crystal & space group & functional & remark & ΔH$_f$ [eV per atom] & observed \\
\hline
rhombohedral Ir$_3$Ca$_2$Si & R$\bar{3}$m & rMS-RPBEl & - & -0.49 & - \\
AsFCl2 & Cm & rev-vdW-DF2 & - & -1.26 & - \\
ZrTe2 & P63mc & r²SCAN+D3(BJ) & - & -1.05 & ZrTe2 (P-3m1): formation enthalpy = -1.016 eV/atom (powder, 298.15 K, fluorine combustion calorimetry) \\
tetragonal VCu$_3$O$_4$ & I$\bar{4}$2m & DFT-PBEsol & - & -1.24 & - \\
W3NP & I4/mcm & DFT (LDA) & doubtful: it includes the strain energy of another functional's geometry & -0.22 & - \\
tetragonal FeSmGe & P4/nmm & PET-OMat-S (machine-learned potential) & - & -0.51 & - \\
cubic ZnPtTaLi & F$\bar{4}$3m & PET-OMat-S (machine-learned potential) & - & -0.45 & - \\
monoclinic Cd$_5$ZnSe$_3$Te$_3$ & Pm & hybrid DFT (HSE06) & - & -0.65 & - \\
trigonal CuAl$_2$GeO$_5$ & P3m1 & r²SCAN+rVV10 & - & -1.97 & - \\
BaHg2 & Imma & BEEF-vdW & doubtful & -0.41 & - \\
Zr3N2 & R-3c & revTPSS & doubtful: it includes the strain energy of another functional's geometry & -1.53 & - \\
Cs2BaCd2S4 & C2/m & PBEsol+D3(BJ) & doubtful: it includes the strain energy of another functional's geometry & -1.27 & - \\
Ta6GeSb & Pm-3 & DFT-PBEsol & - & -0.16 & - \\
orthorhombic TaTiVSi$_3$ & Imm2 & rev-vdW-DF2 & - & -0.16 & - \\
rhombohedral LaBaNO & R3m & hybrid DFT (HSE06) & - & -1.98 & - \\
LaZr2Ir2 & I4/mmm & BEEF-vdW & - & -0.77 & - \\
monoclinic Fe$_2$La$_2$SiGe$_3$ & Cm & PET-OMat-S (machine-learned potential) & - & -0.59 & - \\
Fe2Ni & Immm & optB86b-vdW & doubtful: it includes the strain energy of another functional's geometry & 0.04 & - \\
tetragonal TaBiO$_4$ & P$\bar{4}$m2 & SevenNet-0 (machine-learned potential) & - & -1.99 & - \\
LiHf2N3 & P-3m1 & hybrid DFT (HSE06) & - & -1.69 & - \\
triclinic Al$_3$InSbAs$_3$ & P1 & vdW-DF-cx & doubtful: it includes the strain energy of another functional's geometry & -0.32 & - \\
tetragonal Ag$_2$Mg$_3$P$_2$Se & P4/mmm & SevenNet-l3i5 (machine-learned potential) & - & -0.46 & - \\
monoclinic V$_2$GaAlO$_8$ & Cm & TPSS & doubtful: it includes the strain energy of another functional's geometry & -2.37 & - \\
tetragonal SnPb$_4$STe$_4$ & I4mm & DFT-PBEsol & - & -0.36 & - \\